crystal; space group; system; experiment; functional; remark; result
MoFeSi2; No. 4; -; -; DFT-LDA; -; "density of states within about 0.2 eV of the Fermi level 0.778 states/eV per atom; spin polarisation near the Fermi level 2.65 %; largest spin moment on one atom 0.517 μB"
B11 AgTi; -; +1.5% (001) biaxial strain, out-of-plane dimension fixed; -; DFT (PBE); -; "mean distance to the nearest neighbour 2.882 Å; shortest distance from Ag to its first shell of neighbours 2.956 Å; longest distance from Ag to its first shell of neighbours 2.987 Å"
TiSiC2; No. 156; -; -; DFT (PBEsol); -; formation energy -0.12 eV per atom
AgLaSeTe; No. 14; -; -; SevenNet-0+D3(BJ) (machine-learned potential); -; bulk modulus 61 GPa
SnO; -; 2D form, both in-plane lattice constants changed by +1%; -; vdW-DF-cx; -; lowest optical phonon at the zone centre (negative if imaginary) 94.02 cm⁻¹
Cu2AgN; No. 123; -; -; PET-OMat-S (machine-learned potential); -; bulk modulus 96 GPa
BiSbSe2Te; R3m; -; -; DFT-LDA; doubtful: it includes the strain energy of another functional's geometry; formation energy -0.25 eV per atom
PbSn2Si5; No. 111; -; -; DFT-LDA; doubtful: differences from other cells or methods may come from unequal k-meshes, smearings or other settings; "shear modulus (Hill average) 44.89 GPa; Young's modulus (Hill average) 110.9 GPa; elastic constant C11 113.5 GPa; elastic constant C12 47.37 GPa; elastic constant C13 48.17 GPa; elastic constant C33 113.9 GPa"
TaNb2TiC4; No. 10; -; -; r2SCAN meta-GGA; -; density of states within about 0.2 eV of the Fermi level 0.335 states/eV per atom
TiSnS2Se2; P2/m; -2% biaxial strain in the (100) plane; -; optB88-vdW; -; volume 22.9 Å³ per atom
MoTe2; No. 58; -; MoTe2 (P21/m): formation enthalpy = -84 kJ/mol (powder, 298.15 K, quoted from O'Hare and Hope); WC; doubtful: it includes the strain energy of another functional's geometry; formation energy -0.17 eV per atom
CoNiSi4; R-3m; -; -; DFT (PBE); -; density of states within about 0.4 eV of the Fermi level 0.220 states/eV per atom
In2CaLi; No. 216; -; -; revPBE; -; volume 25.8 Å³ per atom
Ga2PbTe4; -; 2D form; -; PW91; -; work function 5.05 eV
stannite Cu2HgSnSe4; I-42m; +4.5% uniaxial strain along [001], other dimensions held; -; SevenNet-l3i5 (machine-learned potential); -; "energy relative to the unstrained cell 10.38 meV/atom; uniaxial stress, positive in tension 2.831 GPa"
trigonal Te; P3121; -2% biaxial strain in the (0001) plane; unstrained Te (hexagonal (trigonal) tellurium, P3121): highest zone-centre phonon = 141.1 cm⁻¹ (Raman); PBEsol+D3(BJ); without LO-TO splitting; highest zone-center phonon frequency 119 cm⁻¹
Ta2Br; No. 12; -; -; DFT (PBEsol); without LO-TO splitting; highest zone-center phonon frequency 187 cm⁻¹
L12 AuCu3; Pm-3m; -; volume = 13.08 Å³/atom (diffraction); DFT (PBEsol); -; volume 12.8 Å³ per atom
GaN; No. 194; -; GaN (P63mc): density = 6.15 g/cm³ (298 K); rev-vdW-DF2; -; "density 4.395 g/cm³; mean distance to the nearest neighbour 1.849 Å; lattice constant a 3.203 Å; mean distance from the Ga site to its 3 nearest neighbours 1.849 Å"
FeCl2; C2/m; -3% biaxial strain in the (001) plane; -; DFT (PBEsol); "not the ground state; doubtful"; density of states within about 0.4 eV of the Fermi level 0.988 states/eV per atom
cubic TiS2; No. 227; pressurized to 2 GPa; -; GFN1-xTB (tight binding); -; lowest optical phonon at the zone centre (negative if imaginary) 43.73 cm⁻¹
half-Heusler SnAuLu; -; pressurized to 2 GPa; -; DFT (PBE); -; density of states within about 0.2 eV of the Fermi level 0.076 states/eV per atom
SnInAg2; No. 65; -; -; r2SCAN+rVV10; doubtful; density of states within about 0.2 eV of the Fermi level 0.279 states/eV per atom
ZnCdMgO3; No. 156; -; -; HSE03; -; calculated smallest direct gap 1.799 eV